{"compound": "α-PbO2-type SnO2", "space_group": "Pbcn", "measured": "SnO2 (P42/mnm): shear modulus = 101.7 GPa, Young's modulus = 236 GPa (298 K)", "method": "rigid-ion Morse (force field)", "VRH shear modulus G [GPa]": 110.5, "Hill-averaged Young's modulus [GPa]": 281.7, "energy relative to the rutile phase [meV atom⁻¹]": 21.98}
{"compound": "rhombohedral Cs₂TiCl₃Br₃", "space_group": "R3m", "system": "at 4.5 GPa", "method": "GW (G0W0 from PBE)", "calculated Eg (direct) [eV]": 3.534}
{"compound": "monoclinic Mg₂Al₅", "space_group": "C2/m", "method": "PET-OMAD-S (machine-learned potential)", "remark": "without LO-TO splitting", "highest Γ-point phonon frequency [cm^-1]": 296}
{"compound": "tetragonal CsLaO₂", "space_group": "P4mm", "method": "DFT-LDA", "average electron effective mass [m₀]": 0.69}
{"compound": "orthorhombic Ge₂ZrHfO₆", "space_group": "Pmm2", "method": "HSE06@PBE", "calculated Eg (direct) [eV]": 3.074}
{"compound": "Sn2ZnO3", "space_group": "C2/m", "system": "+3% biaxial strain in the (001) plane", "method": "rSCAN", "calculated Eg (direct) [eV]": 2.043}
{"compound": "monoclinic Ga₂AlN₃", "space_group": "Cc", "measured": "Ga2AlN3 (alloy, P63mc): band gap = 4.09 eV (film, photoluminescence peak)", "method": "GGA-PBE", "calculated bandgap energy [eV]": 2.32}
{"compound": "HfWO5", "space_group": "Pm", "system": "+2.25% uniaxial strain along [100], other dimensions held", "method": "GGA-PBE", "strain energy per atom [meV atom⁻¹]": 3.929, "uniaxial stress (tension positive) [GPa]": 4.056}